First-principles data

SnTaBa2O6 [P4/mmm] by LDA (remark: doubtful) => D(E) averaged from about 0.2 eV below to about 0.2 eV above EF 0.066 states/eV per atom
SnGe6C [P3m1], +3% uniaxial strain along [0001] by LDA => D(E) averaged from about 0.2 eV below to about 0.2 eV above EF 0.060 states/eV per atom, E_strain 10.06 meV atom⁻¹, uniaxial normal stress (compression negative) 5.153 GPa
theta-CuGa2 [P4/mmm], -0.75% biaxial strain in the (001) plane by r²SCAN => D(E) averaged from about 0.2 eV below to about 0.2 eV above EF 0.239 states/eV per atom, average Fermi velocity 11.26 10⁵ m/s, E_strain 1.003 meV atom⁻¹, average in-plane stress (tensile positive) -1.315 GPa
CoFeMo4B4 [P4/m], biaxially strained by -2% in the (110) plane by r²SCAN+rVV10 => D(E) averaged from about 0.2 eV below to about 0.2 eV above EF 0.484 states/eV per atom, electron spin polarization in an energy window around EF -9.25 %, largest single-site spin moment (m_max) 2.225 Bohr magnetons
Mn2SrAs2 [P-3m1], at the lattice parameters of SrMn2P2 by GGA-PBEsol => D(E) averaged from about 0.2 eV below to about 0.2 eV above EF 0.669 states/eV per atom, electron spin polarization in an energy window around EF 26.70 %, largest single-site spin moment (m_max) 1.894 Bohr magnetons [lab value: unstrained Mn2SrAs2 (trigonal CaAl2Si2-type, P-3m1): ordered moment 3.6 μB (for Mn, neutron diffraction)]
fcc chromium by GGA-PBE => D(E) averaged from about 0.2 eV below to about 0.2 eV above EF 1.857 states/eV per atom, average Fermi velocity 3.118 10⁵ m/s, structural energy difference ΔE relative to the bcc phase 398.3 meV atom⁻¹
rutile tantalum dioxide, at 6 gigapascals by LDA (VWN) => D(E) averaged from about 0.2 eV below to about 0.2 eV above EF 0.386 states/eV per atom
α-Sn [Fd-3m] by GGA-PBEsol => D(E) averaged from about 0.2 eV below to about 0.2 eV above EF 0.069 states/eV per atom, Hill shear modulus 22.05 GPa, E_Hill 56.29 GPa, single-crystal elastic constant C11 62.37 GPa, single-crystal elastic constant C12 31.70 GPa, single-crystal elastic constant C44 28.14 GPa [lab value: C11 69 GPa (cubic, single crystal), C12 29 GPa (diamond), C44 36.2 GPa (gray tin, 300 K); Sn (tetragonal, I41/amd): Young's modulus 49.9 GPa; Sn (β (tetragonal), I41/amd): shear modulus 20.6 GPa]